Calculated properties

an estimate of Ce³⁺'s light (r2SCAN+U ΔSCF and a learned potential's force constants, scaled to measurement) predicts that SrH(OH) in P2_1/m has an estimated energy of Ce³⁺'s 5d-4f emission of 2.28 eV. an estimate of Ce³⁺'s light (r2SCAN+U ΔSCF and a learned potential's force constants, scaled to measurement) predicts that NaSr3TaO6 in R-3c has an estimated energy of Ce³⁺'s 5d-4f emission of 2.67 eV. an estimate of Ce³⁺'s light (PBEsol ΔSCF and a learned potential's force constants, scaled to measurement) predicts that gadolinium aluminum garnet (Gd3Al5O12) has an estimated energy of Ce³⁺'s 5d-4f emission of 2.35 eV. an estimate of Ce³⁺'s light (r2SCAN+U ΔSCF and a learned potential's force constants, scaled to measurement) gives Ca3Al2O6 (tricalcium aluminate) in R-3 (remark: in a strongly distorted host) an estimated energy of Ce³⁺'s 5d-4f emission of 2.66 eV. an estimate of Ce³⁺'s light (r2SCAN+U ΔSCF and a learned potential's force constants, scaled to measurement) predicts that LaHBrF in R-3m has an estimated energy of Ce³⁺'s 5d-4f emission of 3.59 eV. an estimate of Ce³⁺'s light (r2SCAN+U ΔSCF and a learned potential's force constants, scaled to measurement) gives NaBa3SbO6 in R-3c an estimated energy of Ce³⁺'s 5d-4f emission of 2.83 eV. an estimate of Ce³⁺'s light (r2SCAN+U ΔSCF and a learned potential's force constants, scaled to measurement) predicts that Ca4AsCl5 in C2/m has an estimated energy of Ce³⁺'s 5d-4f emission of 2.43 eV. an estimate of Ce³⁺'s light (r2SCAN+U ΔSCF and a learned potential's force constants, scaled to measurement) gives SrMgP2O7 (strontium magnesium pyrophosphate) in P2_1/c an estimated energy of Ce³⁺'s 5d-4f emission of 3.89 eV.